Crystal  Space group  System  Theory  Bulk modulus [GPa]  expt.
Hf3MoC4  R-3m  -  PET-MAD-S 1.6 (machine-learned potential)  246  -
GeBiSb3Se7  P3m1  -  DFT (LDA)  51  -
Pb2SbTaS6  No. 12  -  SevenNet-l3i5 (machine-learned potential)  53  -
Mg3ZnSe4  No. 215  -  DFT-PBE  48  -
B2 CoAl  -  -  MACE-MPA-0 (machine-learned potential)  190  bulk modulus 162 GPa
CdHgSe2  No. 115  -  DFT-r2SCAN  51  -
FePt9  No. 187  -  PET-OMat-S (machine-learned potential)  228  -
Cu3Ni  No. 221  -  EAM (force field)  133  -
alpha-Sn  No. 227  -  r²SCAN+rVV10  46  bulk modulus 42.5 GPa (semiconducting form)
MgPb  No. 166  lattice parameters set to InPb values  DFT-PBE  23  -
SnSiO4  P-3m1  -  SevenNet-0 (machine-learned potential)  99  -
Ni  Fm-3m  -  DFT-PBEsol  226  bulk modulus 190 GPa (polycrystal, 300 K)
RbLi2Sb  No. 225  -  DFT-PBEsol  26  -
Ti2RuCu  No. 99  -  PET-OMat-S (machine-learned potential)  152  -
Au2AgSn  No. 187  -  SevenNet-l3i5 (machine-learned potential)  71  -
ScBi2AlO6  No. 146  -  PET-OMat-S (machine-learned potential)  112  -
cubic PbTiO3  Pm-3m  -  DFT-PBEsol  193  PbTiO3 (P4mm): bulk modulus 81.56 GPa
In2ScAlN4  No. 156  lattice parameters set to In2GaAlN4 values  PET-MAD-S 1.6 (machine-learned potential)  197  -
L12 TiPd3  -  -  DFT-PBE  180  -
Cd2ZnSe3  No. 156  -  MACE-MPA-0 (machine-learned potential)  44  -
stannite Cu2ZnGeSe4  I-42m  -  PBE+D3  69  -
pyrite TiO2  -  -  SevenNet-0 (machine-learned potential)  233  TiO2 (rutile, P42/mnm): bulk modulus 213.6 GPa (single crystal, 298 K, isothermal, ultrasonic)
ZnSe  No. 216  lattice parameters set to ZnS values  PW91  111  unstrained ZnSe (zincblende, F-43m): bulk modulus 60 GPa
HgZn4S3Se2  No. 160  -  MACE-MPA-0 (machine-learned potential)  58  -
MgO  Fm-3m  -  DFT-PBEsol  158  bulk modulus 160 GPa (periclase, single crystal, 298 K, adiabatic)
Nb3Al3C5  P63/mmc  -  SevenNet-0 (machine-learned potential)  204  -
face-centered cubic Rh  -  -  DFT-r2SCAN  281  bulk modulus 270.5 GPa (fcc)
Fe2PtPd  No. 123  -  MACE-MPA-0 (machine-learned potential)  180  -
CoCuIn  No. 156  -  MACE-MPA-0 (machine-learned potential)  118  -
ZnRh  Pm-3m  -  DFT-r2SCAN  187  -
LiAgTe  F-43m  -  PBE+D3(BJ)  45  -
In2GaAs3  No. 156  -  DFT-PBE  51  -